## ordered In0.5Al0.5Sb (R3m)
PET-MAD-S 1.6 (machine-learned potential) results
bulk modulus B0: 46 GPa

## Hf2SiC3 (Cm)
PET-OMat-S (machine-learned potential) results
bulk modulus B0: 186 GPa

## ScZn2Te3F (P-6m2)
PET-MAD-S 1.6 (machine-learned potential) results
bulk modulus B0: 68 GPa

## Ba2TiPbO6 (P4/mmm)
SevenNet-l3i5 (machine-learned potential) results
bulk modulus B0: 120 GPa

## Ge11Sn (Cm)
PET-OMAD-S (machine-learned potential) results
bulk modulus B0: 60 GPa

## zinc-blende magnesium selenide (F-43m)
DFT (PBE) results
bulk modulus B0: 45 GPa
measured: MgSe (Fm-3m): bulk modulus = 62.8 GPa (powder, energy-dispersive X-ray diffraction under pressure)

## hcp zinc (P6_3/mmc)
CHGNet 0.3.0 (machine-learned potential) results
bulk modulus B0: 62 GPa
measured: bulk modulus = 59.8 GPa (300 K)

## B1 strontium sulfide
DFT (PBEsol) results
bulk modulus B0: 53 GPa
measured: bulk modulus = 58 GPa

## ordered In0.5Al0.5N (P3m1)
DFT (PBE) results
bulk modulus B0: 151 GPa

## RbLaMn4As4 (C2/m)
MACE-MPA-0 (machine-learned potential) results
bulk modulus B0: 63 GPa

## MnCoNi6 (P4/mmm)
MEAM (force field) results
bulk modulus B0: 186 GPa

## fcc copper
DFT-LDA results
bulk modulus B0: 203 GPa
measured: bulk modulus = 140 GPa (cold-drawn)

## MoSSe (P63mc)
MACE-MPA-0+D3(BJ) (machine-learned potential) results
bulk modulus B0: 71 GPa

## Al4NAs3 (Pmm2)
GFN1-xTB (tight binding) results
bulk modulus B0: 69 GPa

## half-Heusler MgAuSn
PBE+D3(BJ) results
bulk modulus B0: 74 GPa

## Y4ZnP4O (P-43m)
SevenNet-0 (machine-learned potential) results
bulk modulus B0: 88 GPa

## Hf3Zr2N5 (I4/mmm)
MACE-MPA-0 (machine-learned potential) results
bulk modulus B0: 267 GPa

## zinc-blende gallium antimonide (F-43m)
MACE-MPA-0 (machine-learned potential) results
bulk modulus B0: 49 GPa
measured: bulk modulus = 56.5 GPa

## NbWSi4 (F222)
PET-MAD-S 1.6 (machine-learned potential) results
bulk modulus B0: 188 GPa

## DyLaNi2C4 (Amm2)
SevenNet-l3i5 (machine-learned potential) results
bulk modulus B0: 146 GPa

## MnFe2 (P-3m1)
MEAM (force field) results
bulk modulus B0: 160 GPa

## cubic tungsten trioxide
DFT-LDA results
bulk modulus B0: 261 GPa
measured: WO3 (P21/c): bulk modulus = 27 GPa

## Mn2NiAuPb2 (R3m)
PET-OMat-S (machine-learned potential) results
bulk modulus B0: 74 GPa

## Cu2NiPbS4 (I-4)
DFT (PBEsol) results
bulk modulus B0: 78 GPa

## B2 ZnRh
DFT (PBEsol) results
bulk modulus B0: 201 GPa

## TaNb (Cmmm), on the lattice of TaMo
SevenNet-l3i5 (machine-learned potential) results
bulk modulus B0: 234 GPa

## lithium arsenide (P6/mmm)
PET-OMAD-S+D3(BJ) (machine-learned potential) results
bulk modulus B0: 28 GPa

## ordered Sn0.2Si0.8C (P3m1)
GFN1-xTB (tight binding) results
bulk modulus B0: 199 GPa

## B2 cobalt aluminide
r2SCAN meta-GGA results
bulk modulus B0: 199 GPa
measured: bulk modulus = 162 GPa

## sulfur (P3_221)
AM05 results
remark: doubtful: it relaxed to a cell whose proportions differ from the given one's by over 8%
bulk modulus B0: 7 GPa
measured: S (orthorhombic, Fddd): bulk modulus = 7.61 GPa

## NaAgTe (P4/nmm)
PET-OMAD-S (machine-learned potential) results
bulk modulus B0: 30 GPa

## HfNbN2 (P-6m2)
PET-MAD-S 1.6 (machine-learned potential) results
bulk modulus B0: 238 GPa